Within PBEsol, GaInNAs in P3m1 (+2% (0001) biaxial strain) is found to have an atomic volume of 19 Å³ per atom.

Within PBE, ScInCu2O4 in P2/m is found to have an atomic volume of 14 Å³ per atom.

Within PBE, SnCu2GeO6 in R3 is found to have an atomic volume of 11 Å³ per atom.

Ta5NbSb2 in P-4m2 (+1% biaxial strain in the (001) plane) was studied in r²SCAN, where its atomic volume equals 19 Å³ per atom.

SrCaHf2O6 in Imm2 was studied in r²SCAN (remark: doubtful), where its atomic volume equals 13 Å³ per atom.

cubic strontium titanium trioxide was studied in PBEsol, where its atomic volume equals 12 Å³ per atom. Measurements on it find a volume of 11.91 Å³/atom (diffraction).

H2TiTeO6 in R-3 was studied in r²SCAN, where its atomic volume equals 8 Å³ per atom.

Within revPBE, NiCoSi4 in P4/mmm (-3.6% (001) biaxial strain) is found to have an atomic volume of 13 Å³ per atom.